Computed values

When LiYAlSi₂ (Imm2, orthorhombic) is calculated with PET-OMat-S (machine-learned potential) (remark: without LO-TO splitting), the highest zone-center phonon is 382 cm-1. When FePtSi₄ (R3̄m, rhombohedral) is calculated with PET-OMat-S (machine-learned potential) (remark: without LO-TO splitting), the highest zone-center phonon is 369 cm-1. We ran PET-MAD-S 1.6 (machine-learned potential) on Cd₃Zn₂Se₄Te (Cm, monoclinic) (remark: without LO-TO splitting) and found that its highest zone-center phonon is 206 cm-1. We ran PBEsol on HfTiN (Cmmm) (remark: without LO-TO splitting) and found that its highest zone-center phonon is 615 cm-1. We ran LDA on TiCoNiSi₆ (I4mm, tetragonal) (remark: without LO-TO splitting) and found that its highest zone-center phonon is 430 cm-1. When TiMoN₂ (P6̄m2, hexagonal) is calculated with PET-OMAD-S (machine-learned potential) (remark: without LO-TO splitting), the highest zone-center phonon is 607 cm-1. When Ag₂CuAl₂ (C2/m, monoclinic) is calculated with PET-OMat-S (machine-learned potential) (remark: without LO-TO splitting), the highest zone-center phonon is 269 cm-1. When NiCu2Al (F-43m) is calculated with PBEsol (remark: without LO-TO splitting), the highest zone-center phonon is 315 cm-1. When PtPdGeSi (P2₁/m, monoclinic) is calculated with PET-MAD-S 1.6 (machine-learned potential) (remark: without LO-TO splitting), the highest zone-center phonon is 350 cm-1. We ran SevenNet-0 (machine-learned potential) on PtNiGeSi (Pmn2₁, orthorhombic) (remark: without LO-TO splitting) and found that its highest zone-center phonon is 374 cm-1. When ordered Hf₀.₅Ti₀.₅Si₂ (F222, orthorhombic) is calculated with PET-MAD-S 1.6 (machine-learned potential) (remark: without LO-TO splitting), the highest zone-center phonon is 383 cm-1. We ran PBE on Nb₂CO (P6̄m2, hexagonal) (remark: without LO-TO splitting) and found that its highest zone-center phonon is 627 cm-1. When V₂FePd (P4/mmm, tetragonal) is calculated with PBE (remark: without LO-TO splitting), the highest zone-center phonon is 297 cm-1. When NiClI (R3m, rhombohedral) is calculated with LDA (remark: without LO-TO splitting), the highest zone-center phonon is 233 cm-1. We ran PBEsol on CrZrN2 (P4/mmm) (remark: without LO-TO splitting) and found that its highest zone-center phonon is 568 cm-1. When SnPtS₄ (P2/m, monoclinic) is calculated with rev-vdW-DF2 (remark: without LO-TO splitting), the highest zone-center phonon is 329 cm-1. We ran PET-OMat-S+D3(BJ) (machine-learned potential) on W₂MoS₅Se (Cm, monoclinic) (remark: without LO-TO splitting) and found that its highest zone-center phonon is 431 cm-1. We ran PET-OMAD-S (machine-learned potential) on Pb4SnSeTe4 (R3m) (remark: without LO-TO splitting) and found that its highest zone-center phonon is 137 cm-1. When In4AlAs2Sb3 (R3m) is calculated with r²SCAN (remark: without LO-TO splitting), the highest zone-center phonon is 318 cm-1. As measured, GeBi2Te4 (R-3m) has a highest zone-centre phonon of 159.8 cm⁻¹ (single crystal, 4 K, Raman scattering). We ran LDA on GeBi₂Te₄ (R3m, rhombohedral) (remark: without LO-TO splitting) and found that its highest zone-center phonon is 172 cm-1. When Hf₂ZrMoPb₂ (Immm, orthorhombic) is calculated with PET-MAD-S 1.6 (machine-learned potential) (remark: doubtful: it relaxed to a cell whose proportions differ from the given one's by over 8%; without LO-TO splitting), the highest zone-center phonon is 223 cm-1. When Ti3Nb3Bi2 (R32) is calculated with PBEsol (remark: without LO-TO splitting), the highest zone-center phonon is 240 cm-1. We ran PBE on KAgIn2Se2 (P-3m1) (remark: without LO-TO splitting) and found that its highest zone-center phonon is 186 cm-1. We ran PBE on MnNiSeTe (P3m1, trigonal) (remark: doubtful; without LO-TO splitting) and found that its highest zone-center phonon is 188 cm-1. When TiWO₅ (Pmn2₁, orthorhombic) is calculated with PBEsol (remark: without LO-TO splitting), the highest zone-center phonon is 978 cm-1. When Mn2NiAuSb2 (R3m) is calculated with PET-OMat-S (machine-learned potential) (remark: without LO-TO splitting), the highest zone-center phonon is 223 cm-1. We ran PBEsol on ordered Si₁.₅Ge₀.₅C (I4̄m2, tetragonal) (remark: without LO-TO splitting) and found that its highest zone-center phonon is 745 cm-1. We ran PBE+D3(BJ) on ordered In₀.₅Ga₀.₅S (R3m, rhombohedral) (remark: without LO-TO splitting) and found that its highest zone-center phonon is 323 cm-1. We ran PET-MAD-S 1.6 (machine-learned potential) on MgHgZnTe₃ (P3m1, trigonal) (remark: without LO-TO splitting) and found that its highest zone-center phonon is 273 cm-1. When Cd₂Zn₃S₃Se₂ (R3m, rhombohedral) is calculated with PBEsol (remark: without LO-TO splitting), the highest zone-center phonon is 333 cm-1. When LiAg3Br4 (C2/m) is calculated with PET-MAD-S 1.6 (machine-learned potential) (remark: without LO-TO splitting), the highest zone-center phonon is 223 cm-1. We ran MACE-MPA-0 (machine-learned potential) on LiGaSe₂ (I4̄2d, tetragonal) (remark: without LO-TO splitting) and found that its highest zone-center phonon is 328 cm-1.